Calculated properties

DFT-LDA predicts that Ga3BiSb2Se6Te3 [P31m] (remark: doubtful: it includes the strain energy of another functional's geometry) has an E_form of -0.27 eV/atom.

SOGGA gives Hf4V4SiGe3 [Amm2] (remark: doubtful: it includes the strain energy of another functional's geometry) an E_form of -0.73 eV/atom.

HSE06 hybrid DFT gives Cs2InBr4Cl [I4mm] an E_form of -1.58 eV/atom.

PET-OMat-S (machine-learned potential) gives Nb6C5N [P-31m] an E_form of -0.56 eV/atom.

N12 gives Pd3InSn [C2/m] (remark: doubtful: it includes the strain energy of another functional's geometry) an E_form of -0.56 eV/atom.

DFT-LDA predicts that ordered Hg0.5Zn0.5Te [I-42d] has an E_form of -0.28 eV/atom.

PBEsol+D3 predicts that MgCd2Hg2S5 [Imm2] (remark: doubtful: it includes the strain energy of another functional's geometry) has an E_form of -0.69 eV/atom.

r2SCAN meta-GGA gives MoPt2Ag [P4/mmm] an E_form of -0.24 eV/atom.

SOGGA predicts that Ti2IrGe2 [P4/mnc] (remark: doubtful: it includes the strain energy of another functional's geometry) has an E_form of -0.73 eV/atom.

DFT-LDA predicts that Ca4Ag2Ga [R-3m] (remark: doubtful: it includes the strain energy of another functional's geometry) has an E_form of -0.30 eV/atom.

HSE06 hybrid DFT gives Lu3In5 [Cmmm] an E_form of -0.44 eV/atom.

TM gives PuGa2 [Fd-3m] (remark: doubtful: it includes the strain energy of another functional's geometry) an E_form of -0.64 eV/atom. In the lab, PuGa2 (P6/mmm) shows a formation enthalpy of -189.9 kJ/mol, or -0.6562 eV/atom (solution calorimetry).

DFT (PBEsol) gives Ir3Rh3Al8 [Pm] an E_form of -0.83 eV/atom.

r2SCAN meta-GGA predicts that ordered PbSe0.75Te0.25 [Fmmm] has an E_form of -0.62 eV/atom.

DFT (PBEsol) predicts that ordered Be2Hf0.75Zr0.25 [Fmmm] has an E_form of -0.16 eV/atom.

r2SCAN+SOC predicts that Au4Ga3Sn3 [P3m1] has an E_form of -0.18 eV/atom.